Computed values

* W₃NbS₄Se₄ [P6̄m2], neutral missing S atom (V_S) (next to 3 W), 36-atom cell, from the pure elements: SevenNet-l3i5 (machine-learned potential) (remark: doubtful: it includes the strain energy of another functional's geometry) formation energy 2.78 eV
* Y6Si2PTe3 [C2/m], neutral Si vacancy, 36-atom cell: DFT-r2SCAN density of states within about 0.4 eV of the Fermi level 0.309 states/eV per atom
* Cu₂O₃ (copper sesquioxide) [Cmmm], neutral missing Cu atom (V_Cu) (site 2 of 3), 30-atom cell: DFT-HSE06 density of states within about 0.4 eV of the Fermi level 0.089 states/eV per atom, spin polarisation near the Fermi level -88.57 %, net spin moment of the cell 11 μB, largest spin moment on one atom 1.070 μB
* Cu₂Ni₃Ru [P3m1], (112̄0) slab, 3.8 Å film: DFT-r2SCAN (remark: doubtful) work function 4.29 eV
* Ni₂Co₅Fe [I4/mmm]: WC magnetic moment 1.52 μB per atom
* ordered MoSe₀.₅Te₁.₅ [Pm], isolated sheet, 3 layers: DFT (LDA) (remark: doubtful) work function 4.64 eV
* CoMnSe₂ [P4̄m2], isolated sheet, 3 layers: rVV10 (remark: doubtful) work function 4.42 eV
* Ag7Te3Se [Cm], neutral Ag vacancy (site 5 of 5), 33-atom cell: DFT-PBEsol density of states within about 0.4 eV of the Fermi level 0.402 states/eV per atom
* PbGe₂F₆ [C2/m], neutral missing F atom (V_F) (site 1 of 2), 36-atom cell, from the pure elements: DFT-r2SCAN formation energy 4.87 eV
* Zn₄Si₃GeAs₈ [C2]: SevenNet-l3i5 (machine-learned potential) transverse speed of sound in a polycrystal 2.118 km/s, elastic Debye temperature 249.7 K
* Ti4SnTe8 [F-43m]: DFT-HSE06 (remark: doubtful: it includes the strain energy of another functional's geometry) formation energy -0.71 eV per atom
* TiHf₃C₂N₂ [C2/m], neutral N self-interstitial (Nᵢ), 48-atom cell, from the pure elements: r²SCAN+SOC (remark: doubtful: it includes the strain energy of another functional's geometry) formation energy 3.39 eV
* K₂RbCl₃ [Immm]: DFT-PBEsol volume 31.7 Å³ per atom
* Hf2SnS4Se2 [Cm], sheet, 1 layer: DFT (LDA) (remark: doubtful) electron affinity 5.53 eV
* ZnRbP [P6₃/mmc]: DFT (LDA) theoretical widest gap near the Fermi level 0.504 eV, theoretical gap between filled and empty levels 0.504 eV
* MoHf₄Ge₃ [C2/c]: DFT-r2SCAN density of states within about 0.4 eV of the Fermi level 0.484 states/eV per atom
* SnGeSe2Te2 [P1]: DFT-PBEsol onset of strong absorption (10 per μm) 1.268 eV, reflectance at 589 nm 34.86 %, refractive index at 589 nm 3.106, extinction coefficient at 589 nm 1.488, refractive index at 193 nm 1.397, extinction coefficient at 193 nm 1.868
* PtTa2S2Se4, P substituting for Se (3-fold site) in a sheet, 12.5% P: DFT-r2SCAN (remark: doubtful) work function 5.59 eV
* ullmannite-type BiIrTe, (001) slab, 9.8 Å film: PET-MAD-S 1.6 (machine-learned potential) surface energy 0.97 J/m²
* Mn₂GeI₆ [P3̄1m], neutral Cu interstitial (Cuᵢ), 27-atom cell, from the pure elements: rVV10 (remark: not the ground state) formation energy 1.65 eV
* monoclinic iron(III) arsenate: AM05 (remark: not the ground state) largest spin moment on one atom 3.948 μB; vs observed: ordered moment 4.01 μB (for Fe, 4.2 K, time-of-flight neutron powder diffraction)
* Cu3Au-type Pt₃Mn, Si-for-Mn substitution (Si_Mn), 1 in 8: DFT-PBEsol density of states within about 0.4 eV of the Fermi level 0.753 states/eV per atom, spin polarisation near the Fermi level 31.72 %, net spin moment of the cell 29.44 μB, largest spin moment on one atom 3.759 μB
* MoCrC [P3m1], (11-20) surface, 5.9 Å film: DFT-HSE06 theoretical band gap 0.00 eV
* Pd₂Mo [R3̄m], (101̄1) slab, 11.9 Å film: OFR2 work function 4.76 eV
* Hg₂CdSeTe₂ [C2]: AM05 electron effective mass 0.28 electron masses
* Zn₂Hf₃Y₂ [R3m]: DFT-HSE06 density of states within about 0.4 eV of the Fermi level 0.532 states/eV per atom
* Cu₆Au₅Mn [Immm]: SevenNet-0 (machine-learned potential) bulk modulus 129 GPa
* reidite (zirconium(IV) silicate), S-for-O substitution (S_O), 1 in 16: N12 theoretical widest gap near the Fermi level 3.009 eV, theoretical gap between filled and empty levels 3.009 eV; vs observed: undoped ZrSiO4 (body-centred tetragonal, I41/amd): band gap 6.5 eV (approximate)
* Rb₃CsC₄O₄ [Amm2]: revTPSS (remark: doubtful: it includes the strain energy of another functional's geometry) energy of mixing from CsCO and RbCO in the I4/mmm structure 6.037 meV/atom
* SrO₄Cl₂, neutral missing O atom (V_O) in a sheet, 28-atom cell, from the pure elements: DFT-HSE06 (remark: doubtful: it includes the strain energy of another functional's geometry) formation energy 0.25 eV
* Ti₂OF₅ [Imm2], Nb-for-Ti substitution (Nb_Ti), 1 in 8: HISS (remark: doubtful: the cells may differ in a second way, such as a distortion that only some of them made, so their differences needn't come from the stated change) largest spin moment on one atom 0.774 μB
* TaZrC₂ [Pmmn], (010) slab, 9.1 Å film: optB88-vdW (remark: doubtful) work function 3.59 eV